According to SCAN, ordered Y₃Ta₀.₅Nb₀.₅O₇ (#12) has a calculated band gap of 3.38 eV. According to DFT-LDA, PdCo5NiAgIn4 (Pmm2) has a calculated band gap of 0.00 eV. At the GGA-PBE level, Pb₂CaWO₆ (#87) shows a calculated band gap of 2.12 eV. According to GGA-PBEsol, a (001)-oriented surface of CoNi (#59) (17.1 Å film) has a calculated band gap of 0.00 eV. According to GGA-PBEsol, HfZrSiGeO8 (I-4) has a calculated band gap of 4.14 eV. According to r2SCAN meta-GGA, a free-standing 2D crystal of ZrSnSe₄ has a calculated band gap of 0.00 eV. According to GGA-PBEsol, a (110) slab of InP (about 8 Å thick, with N for the outermost P) has a calculated band gap of 0.22 eV. At the HSE06@PBE level, the (100) surface of Al5PAs4 (I-4) (13.4 Å film) shows a calculated band gap of 0.74 eV. According to HSE06 hybrid DFT, the (11-20) surface of B2NP (R3m) (8.7 Å film) has a calculated band gap of 1.21 eV. According to GGA-PBEsol, Sc₆FeSb₂ (#189) has a calculated band gap of 0.00 eV. At the HSE06@PBE level, a (010)-oriented surface of InGaS₃ (#9) (13.3 Å film) shows a calculated band gap of 2.58 eV. In experiments on bulk InGaS3 (P61), the band gap is 2.73 eV (imaging spectroscopic ellipsometry). According to GGA-PBEsol, InGaAlN₃ (#4) has a calculated band gap of 1.67 eV. At the r2SCAN meta-GGA level, Na₂AuAs (#63) shows a calculated band gap of 0.63 eV. According to GGA-PBE, the (110) surface of beta-Sn (I41/amd) (4.2 Å film) has a calculated band gap of 0.00 eV. Experiment gives bulk Sn (I41/amd) a band gap of 0 eV (a metal, no gap). According to HSE06@PBE, ordered Cd₀.₂₅Zn₀.₇₅O (#156) has a calculated band gap of 1.68 eV. As measured, Cd0.25Zn0.75O (alloy, P63mc) has a band gap of 2.46 eV (film, near-band-edge luminescence). At the HSE06 hybrid DFT level, the (110) surface of Ti2N2O (Cmc21) (20.8 Å film) (remark: doubtful: the cells may differ in a second way, such as a distortion that only some of them made, so their differences needn't come from the stated change) shows a calculated band gap of 2.00 eV.